DFT results

Calculations on CoNiSi$_2$ (space group Pmc2$_1$) with GGA-PBEsol yield a volume of 11.6 Å³/atom.

Calculations on GaAl$_3$O$_6$ (space group R-3) with PET-OMAD-S (machine-learned potential) yield a volume of 9.4 Å³/atom.

In experiments on NbPO5 (P4/n), the volume is 11.97 Å³/atom (diffraction). Calculations on NbPO5 (space group P4/nmm) with SevenNet-0+D3(BJ) (machine-learned potential) yield a volume of 12.4 Å³/atom.

Calculations on Cd$_2$ZrTiO$_6$ (space group R3) with GGA-PBEsol yield a volume of 12.5 Å³/atom.

Calculations on In4AlP2As3 (space group C2) with GGA-PBEsol yield a volume of 25.8 Å³/atom.

With SevenNet-l3i5 (machine-learned potential), we obtain for Fe$_2$CoPt (space group Cmcm) (remark: doubtful: it relaxed to a cell whose proportions differ from the given one's by over 8%) a volume of 12.4 Å³/atom.

Calculations on Mo2CSi (space group Pmn21) with SevenNet-0 (machine-learned potential) yield a volume of 12.9 Å³/atom.

With MACE-MPA-0+D3(BJ) (machine-learned potential), we obtain for Ba$_2$SrSi$_6$N$_2$O$_{12}$ (space group P3) a volume of 13.6 Å³/atom.

With GGA-PBEsol, we obtain for Cd$_2$TeS (space group P4/mmm) a volume of 23.4 Å³/atom.

With PET-OMat-S+D3(BJ) (machine-learned potential), we obtain for GaAlInN$_3$ (space group P3m1) a volume of 10.1 Å³/atom.

Experimentally, PbFCl (P4/nmm) has a volume of 20.32 Å³/atom (diffraction). With SevenNet-0 (machine-learned potential), we obtain for matlockite PbFCl (space group P4/nmm) a volume of 21.1 Å³/atom.

With DFT-LDA, we obtain for Zn$_2$SeTe (space group R3m) a volume of 25.1 Å³/atom.

With MACE-MPA-0 (machine-learned potential), we obtain for Hf$_2$ZrCN$_2$ (space group I4/mmm) a volume of 12.0 Å³/atom.

Calculations on SnZnMgGeO6 (space group R3) with RPBE yield a volume of 11.5 Å³/atom.

As measured, PbWO4 (I41/a) has a volume of 14.91 Å³/atom (diffraction). With GGA-PBEsol, we obtain for scheelite-type lead tungstate (space group I4$_1$/a) a volume of 14.8 Å³/atom.

As measured, As (R-3m) has a volume of 21.53 Å³/atom (diffraction). With r2SCAN+D3(BJ), we obtain for gray As (space group R-3m) a volume of 21.6 Å³/atom.

Experiment gives CdSb (Pbca) a volume of 28.46 Å³/atom (diffraction). With GGA-PBE, we obtain for CdSb (space group Pbca) a volume of 30.3 Å³/atom.

In the lab, CsICl2 (R-3m) shows a volume of 35.27 Å³/atom (diffraction). With r2SCAN meta-GGA, we obtain for CsICl2 (space group R-3m) a volume of 36.1 Å³/atom.

With GGA-PBEsol, we obtain for CsHfBr$_3$ (space group P6$_3$/mmc) a volume of 31.3 Å³/atom.

With PET-OMat-S (machine-learned potential), we obtain for NaIn3 (space group Fm-3m) a volume of 26.8 Å³/atom.

With MACE-MPA-0 (machine-learned potential), we obtain for Sn2Ge3CSi4 (space group Cm) a volume of 21.3 Å³/atom.

Calculations on RuCuAl$_4$ (space group R-3m) with PET-OMat-S (machine-learned potential) yield a volume of 16.6 Å³/atom.

Calculations on Zn6SeSTe4 (space group C222) with Stillinger-Weber (force field) yield a volume of 26.0 Å³/atom.

With r2SCAN meta-GGA, we obtain for Ba2ZrSnO6 (space group P4/mmm) a volume of 14.5 Å³/atom.

Calculations on TiW$_6$ (space group C2/m) with GGA-PBEsol yield a volume of 15.6 Å³/atom.

Calculations on Mg3SeTe2 (space group C2/m) with PET-OMat-S (machine-learned potential) yield a volume of 24.7 Å³/atom.

With PET-MAD-S 1.6 (machine-learned potential), we obtain for Sn$_2$GeSi$_3$N$_8$ (space group R3m) a volume of 10.1 Å³/atom.

Calculations on strontium magnesium tungstate (space group I4/m) with DFT-LDA yield a volume of 11.9 Å³/atom.

With GGA-PBE, we obtain for B4N2PAs (space group P3m1) a volume of 9.4 Å³/atom.

Experiment gives SnSe2 (P-3m1) a volume of 25.74 Å³/atom (diffraction). With PBE+D3(BJ), we obtain for 1T-tin diselenide (space group P-3m1) a volume of 25.5 Å³/atom.

With GGA-PBE, we obtain for ScTaAl$_2$Si$_2$ (space group C2) a volume of 16.6 Å³/atom.

With GGA-PBE, we obtain for lithium nickel oxide (space group I4$_1$/amd) a volume of 8.4 Å³/atom.